BaPbNb2O6 [P4mm] (+1% biaxial strain in the (001) plane) was studied in GGA-PBEsol, where its computed VBM–CBM gap equals 0.00 eV.

Within SCAN, K3ScCl6 [Fm-3m] is found to have a computed VBM–CBM gap of 4.64 eV.

Within HSE06@PBE, ordered Ga0.5Al0.5N [Cm] (+2% biaxial strain in the (010) plane) is found to have a computed VBM–CBM gap of 3.72 eV.

ordered Si0.5Sn0.5 [P63mc] (at 2 GPa) was studied in LDA, where its computed VBM–CBM gap equals 0.21 eV.

zinc-blende GeC [F-43m] was studied in HSE06+D3(BJ)-ATM, where its computed VBM–CBM gap equals 2.39 eV.

Within GFN1-xTB (tight binding), TaSi3C2Ge2 [P3m1] (at 12 GPa) is found to have a computed VBM–CBM gap of 0.00 eV.

Sr2H3NO6 [P-62m] was studied in GW (G0W0 from PBE), where its computed VBM–CBM gap equals 6.38 eV.

Within r2SCAN+SOC, PbZrO3 [Pm-3m] is found to have a computed VBM–CBM gap of 2.62 eV.

Within GGA-PBE, LiGaS2 [Pmmm] (remark: doubtful: the gap is so narrow that the bands may be crossed or inverted) is found to have a computed VBM–CBM gap of 0.14 eV. Experimentally, LiGaS2 (Pna21) has a band gap of 4.15 eV.

Within GGA-PBE, alpha-SrSi2 is found to have a computed VBM–CBM gap of 0.00 eV. Measurements on SrSi2 (P4332) find a band gap of 0.04 eV (polycrystal, electrical transport).

Within RPBE, NaSbO2 [R-3m] (at 4.5 GPa) is found to have a computed VBM–CBM gap of 0.33 eV.

Within rVV10, MgZnSn2O6 [R3] is found to have a computed VBM–CBM gap of 1.92 eV.

Within HSEsol, ordered Hf0.75Ti0.25O2 [P-4m2] is found to have a computed VBM–CBM gap of 3.78 eV.

B1 AgBr (+0.5% biaxial strain in the (111) plane) was studied in WC, where its computed VBM–CBM gap equals 0.46 eV. When unstrained AgBr (Fm-3m) is measured, the band gap is 2.68 eV (4.2 K, analysis of the indirect optical absorption edge).

Pb2SnTiO6 [Pmm2] (+6.75% shear strain between [100] and [001]) was studied in GGA-PBE, where its computed VBM–CBM gap equals 1.93 eV.

Ru2CoNi [P-6m2] was studied in SCAN, where its computed VBM–CBM gap equals 0.00 eV.